- TlGaSeTe, sheet: PBEsol (remark: doubtful: the smearing may have much effect on the result) average in-plane Young's modulus of the sheet 37.86 N/m
- B2 FeCo: PBE+rVV10L average volume per atom 11.4 Å³/atom; vs observed: volume 11.66 Å³/atom (diffraction)